PET-OMAD-S (machine-learned potential) run on rhombohedral scandium gallium nitride (ScGaN2) (space group R-3m, No. 166) finished: volume = 10 Å³/atom
PET-OMat-S (machine-learned potential) run on hcp thallium, pressure: 0.5 GPa finished: volume = 31 Å³/atom; vs observed: Tl (P63/mmc) at ambient pressure: volume 28.57 Å³/atom (297 K, diffraction)